Computed values

[LDA] rammelsbergite (NiAs2), (100) face, film thickness 7.0 Å: electron work function = 5.1 eV
[PBEsol] TiSnS4 (Imma), (110) surface, 7.5 Å film: conduction band minimum below the vacuum level = 5.5 eV
[PBEsol] β-Si3N4: average volume per atom = 10 Å^3/atom [experiment: volume = 10.39 Å³/atom (200 K, diffraction)]
[r2SCAN] hafnium titanium vanadium oxide Hf2TiVO8 (P1, no. 1), neutral Hf monovacancy (v_Hf) (site 1 of 2), 36-atom supercell (remark: doubtful): largest local magnetic moment (spin contribution) = 0.714 μ_B
[BLYP] zirconium titanium silicide Zr3Ti2Si3 (P63/mcm, no. 193), Nb atom occupying a Zr lattice site (Nb_Zr), site fraction 1/12: DOS within ~0.4 eV of E_F = 0.647 states/eV per atom
[PBEsol] ordered Hf0.75Zr0.25O2 (P-4m2, no. 115): lattice parameter a = 3.571 Å, cell length c = 10.34 Å
[r2SCAN] rocksalt CdO (remark: doubtful: it includes the strain energy of another functional's geometry): E_form = -1.3 eV atom⁻¹ [experiment: formation enthalpy = -258.2 kJ/mol (monteponite)]
[HSE06] Sn2Ge2SSe3 (Pm), neutral Ge vacancy (site 2 of 4), 32-atom cell: calculated widest DOS gap near the Fermi level E_F = 0.993 eV, calculated HOMO-LUMO gap = 0.334 eV